Calculated properties

Compound  Symmetry  System  Functional  Average volume per atom [Å3/atom]  measured
GaBP₂  P3m1  +1.6% biaxial strain in the (10-10) plane  r2SCAN  16  -
HfTiSn2C4  P3m1  -3% biaxial strain in the (11-20) plane  PBEsol  15  -
Fe8Al  I4/mmm  -  PET-OMat-S (machine-learned potential)  12  -
ZnCoMn₂  P4mm  -  PET-OMat-S (machine-learned potential)  12  -
SnYSb₂  P4/mmm  -  r2SCAN  30  -
AgSrF₄  I4/mcm  -  PBEsol  15  -
SnHf₂N MAX phase  P6₃/mmc  -  LDA  16  -
LaBa₃  I4/mmm  -  PBEsol  48  -
4H-SiC  P6₃mc  -1.5% biaxial strain in the (11-20) plane  r2SCAN  10  unstrained SiC (R3m): volume 10.36 Å³/atom (diffraction)
InIr₂Zr  Pmmm  -  r2SCAN  17  -
Cu₃Mg₃S₄Te₂  P3m1  -  PET-OMat-S (machine-learned potential)  23  -
AgLaSb  P6₃/mmc  -  LDA  25  -
Cs2P2S5O  Imm2  -  MACE-MPA-0+D3(BJ) (machine-learned potential)  29  -
AlFeCo₂  Fm3̄m  -2.4% uniaxial strain along [001]  SevenNet-l3i5 (machine-learned potential)  12  -
GaHg₂CuTeS₃  P1  -  HSE06  24  -
Sn₂Mn₂Ba  I4/mmm  -  HSE06  27  -
RhBaSbO₆  P312  -  SevenNet-0+D3(BJ) (machine-learned potential)  16  -
tetragonal BaTiO3  P4mm  -0.8% biaxial strain in the (110) plane  rigid-ion Morse (force field)  13  unstrained BaTiO3 (P4mm): volume 12.85 Å³/atom (diffraction)
RbTaF6  Fm-3m  +3% uniaxial strain along [111]  PET-MAD-S 1.6+D3(BJ) (machine-learned potential)  26  -
Cu₂AgPt  I4/mmm  -  r²SCAN+D3(BJ)  14  -
ordered Hg₀.₇₅Zn₀.₂₅Se  Amm2  at 2 GPa  LDA+U  25  -
Ba₄SbTe₂I  I4/mmm  -  HSE06  44  -
Rb₂TeBr₄I₂  C2/m  -  PET-OMAD-S+D3(BJ) (machine-learned potential)  34  -
VNb₃TaN₅  P3m1  -  PBEsol  10  -